Calculated properties

According to DFT-PBEsol, Ni8SiGe7 (space group #6) has a mean atomic volume of 13.0 Å³ per atom.

At the PET-OMAD-S+D3(BJ) (machine-learned potential) level, HgZnS2 (space group #156) ((10-10) biaxial strain, ε = -1%) shows a mean atomic volume of 21.2 Å³ per atom.

At the DFT-PBEsol level, Na2ScBiSb (space group #129) ((001) biaxial strain, ε = +1.6%) shows a mean atomic volume of 31.0 Å³ per atom.

At the DFT-PBE level, Fe2Co3Pd3 (space group #47) shows a mean atomic volume of 13.0 Å³ per atom.

According to CHGNet 0.3.0 (machine-learned potential), pyrochlore lanthanum dititanate (+0.5% [110] uniaxial strain) has a mean atomic volume of 13.1 Å³ per atom. As measured, unstrained La2Ti2O7 (P21) has a volume of 12.65 Å³/atom (diffraction).

According to PET-OMAD-S (machine-learned potential), elemental selenium (space group #12) (4.5 GPa) has a mean atomic volume of 20.6 Å³ per atom. As measured, Se (P21/c) at ambient pressure has a volume of 29.25 Å³/atom (150 K, diffraction).

According to DFT-PBEsol, Ge2Si (space group Imm2) (at 4 GPa) has a mean atomic volume of 20.7 Å³ per atom.

According to DFT-PBEsol, titanium(II) selenide (space group #62) (+1.6% [100] uniaxial strain) has a mean atomic volume of 16.9 Å³ per atom. As measured, unstrained TiSe (Pnma) has a volume of 17.56 Å³/atom (diffraction).

According to DFT-PBE, La2Mn13Fe4B2 (space group C2/m) has a mean atomic volume of 13.2 Å³ per atom.

According to PBE+D3(BJ), VSSe (space group P-6m2) has a mean atomic volume of 17.2 Å³ per atom.

At the DFT-PBE level, Nb2CSi (space group Pmmn) (at 12 GPa) shows a mean atomic volume of 13.5 Å³ per atom.

According to PBE+U, Mn4CrB3O10 (space group #8) has a mean atomic volume of 10.6 Å³ per atom.